Simulation summary

Within GW (G0W0@PBE), LiNbO2 in P6_3/mmc, no. 194 (+1.5% biaxial strain in the (0001) plane) is found to have a theoretical energy band gap of 2.3 eV.
AlBNP in R3m, no. 160 was studied in GGA-PBEsol, where its Hill shear modulus equals 116.4 GPa, its E_Hill equals 284.7 GPa, its elastic tensor component C11 equals 373.4 GPa, its elastic tensor component C12 equals 79.76 GPa and its elastic tensor component C13 equals 60.21 GPa.
NiCuAl in P3m1, no. 156 was studied in RPBE, where its DOS within ~0.2 eV of E_F equals 0.537 states/eV per atom and its mean carrier speed at the Fermi energy equals 4.949 10⁵ m/s.
Within r²SCAN, cubic ReO3 (-3% biaxial strain in the (111) plane, other dimensions held) (remark: doubtful) is found to have a DOS within ~0.2 eV of E_F of 0.195 states/eV per atom.
Li2CuSb in F-43m, no. 216 (+2% uniaxial strain along [111]) was studied in PET-OMat-S (machine-learned potential), where its strain energy equals 2.190 meV/atom and its uniaxial stress (tension positive) equals 2.118 GPa.
Within GGA-PBEsol, KLaS2 in R-3m, no. 166 (at 4.5 GPa) is found to have a volume change of -8.730 %.
ZrNbC in R3m, no. 160 was studied in SevenNet-l3i5 (machine-learned potential) (remark: without LO-TO splitting), where its highest optical phonon frequency at Γ equals 517 cm-1.
ordered Ta0.5Nb0.5P in P4/mmm, no. 123 was studied in vdW-DF-cx (remark: doubtful), where its mean carrier speed at the Fermi energy equals 6.178 10⁵ m/s.
BaPbMo2O8 in I-4, no. 82 was studied in revTPSS (remark: doubtful: it includes the strain energy of another functional's geometry), where its formation energy referenced to the I41/a phases of BaMoO4 and PbMoO4 equals 8.457 meV/atom.
Measurements on unstrained NaScO2 (R-3m) find a = 3.166, c = 16.27 Å (diffraction). O3-NaScO2 (+1% biaxial strain in the (0001) plane) was studied in GGA-PBEsol, where its lattice parameter along the a axis equals 3.178 Å, its cell length c equals 16.17 Å, its density equals 3.522 g/cm³, its nearest-neighbor distance averaged over all atoms equals 2.209 Å, its minimum first-shell distance around O equals 2.133 Å and its longest O–neighbour distance in the first coordination sphere equals 2.133 Å.
As measured, SbAl (F-43m) has a volume of 28.86 Å³/atom (diffraction). SbAl in Pmmn, no. 59 was studied in PBE+rVV10L, where its mean atomic volume equals 24 Å³/atom.
hexagonal close-packed Zn (+2.4% biaxial strain in the (0001) plane, other dimensions held) was studied in GGA-PBE (remark: doubtful: the average over energy may be far from the value at the Fermi level itself, and can even change the other way), where its DOS within ~0.2 eV of E_F equals 0.208 states/eV per atom.
L12 PtAu3 in Pm-3m was studied in PET-OMAD-S (machine-learned potential), where its Hill shear modulus equals 27.73 GPa, its E_Hill equals 79.27 GPa, its maximum phonon frequency at Γ (simulation cell) equals 162.8 cm-1, its mixing energy relative to Pt and Au in the Fm-3m structure equals 30.22 meV/atom, its Poisson's ratio from the Hill-averaged bulk and shear moduli equals 0.429 and its v_L (polycrystal) equals 3.355 km s⁻¹.
Within PBE+D2, hexagonal graphite (C) (+2.4% biaxial strain in the (0001) plane, other dimensions held) is found to have a strain energy of 36.64 meV/atom and an average in-plane normal stress (+ tensile, − compressive) of 27.35 GPa.
Within GGA-PBE, ZrVN in P4/nmm, no. 129 (on the lattice of TaVN) is found to have a theoretical energy band gap of 0.0 eV.
Within r²SCAN, rocksalt YS in Fm-3m, no. 225 (+2% uniaxial strain along [110]) is found to have a DOS within ~0.2 eV of E_F of 0.437 states/eV per atom, a mean carrier speed at the Fermi energy of 8.947 10⁵ m/s, a polarization-averaged intraband plasma energy of 6.817 eV, a direction-averaged ρλ of 10.22 10⁻¹⁶ Ω m², a strain energy of 1.993 meV/atom and a uniaxial stress (tension positive) of 1.653 GPa.
B2 NiZn (on the lattice of NiAl) was studied in GGA-PBE, where its net magnetic moment μ equals 0.0 μ_B/atom.
NbW in Pm-3m, no. 221 was studied in LAK, where its DOS within ~0.4 eV of E_F equals 0.717 states/eV per atom and its mixing energy relative to Nb and W in the Im-3m structure equals -7.164 meV/atom.
Experimentally, Sn (I41/amd) has a volume of 27.06 Å³/atom (298 K, diffraction). Within GFN1-xTB (tight binding), white tin (Sn) is found to have a mean atomic volume of 22 Å³/atom.
Experimentally, unstrained LaH2 (Fm-3m) has a resistivity of 30 μΩ cm (295 K). Within r²SCAN, cubic LaH2 (+3% biaxial strain in the (001) plane, other dimensions held) is found to have an electron-phonon resistivity at 300 K of 26 uOhm cm.
Within GGA-PBEsol, ordered Sc0.5Ga0.5N in R-3m, no. 166 is found to have a lattice parameter along the a axis of 3.109 Å, a cell length c of 14.77 Å, a density of 5.749 g/cm³ and a nearest-neighbor distance averaged over all atoms of 2.163 Å.
Heusler ZrCu2Al was studied in PET-OMAD-S (machine-learned potential), where its Hill shear modulus equals 38.73 GPa, its E_Hill equals 105.5 GPa, its elastic tensor component C11 equals 160.7 GPa, its elastic tensor component C12 equals 110.4 GPa, its elastic tensor component C44 equals 51.71 GPa and its Poisson's ratio from the Hill-averaged bulk and shear moduli equals 0.362.
MgAgAs in F-43m was studied in GGA-PBEsol, where its maximum phonon frequency at Γ (simulation cell) equals 221.2 cm-1 and its Poisson's ratio from the Hill-averaged bulk and shear moduli equals 0.420.
When unstrained LaS (Fm-3m) is measured, the volume is 25.08 Å³/atom (diffraction). Within optB88-vdW, rocksalt LaS (+1% biaxial strain in the (001) plane) is found to have a mean atomic volume of 26 Å³/atom.